Simulation summary

## Ca4Cr3O10 (space group I4/mmm, tetragonal)
PBE+U results
V/N: 12 Å³ per atom

## InAgO (space group Cmme)
PBEsol results
V/N: 18 Å³ per atom

## InP (space group R-3m)
PBE results
V/N: 27 Å³ per atom
measured: InP (F-43m): volume = 25.27 Å³/atom (diffraction)

## Sr2PbTiO6 (space group P4mm, tetragonal)
SevenNet-l3i5 (machine-learned potential) results
V/N: 15 Å³ per atom

## CoF3 (space group R-3c, rhombohedral)
RPBE results
remark: doubtful
V/N: 12 Å³ per atom
measured: volume = 12.09 Å³/atom (diffraction)

## PdAuAg6 (space group P4/mmm, tetragonal)
PBEsol results
V/N: 16 Å³ per atom

## MnCo6 (space group Cmcm, orthorhombic)
PBEsol results
remark: doubtful
V/N: 11 Å³ per atom

## PdPt (space group P-3m1)
r2SCAN results
V/N: 15 Å³ per atom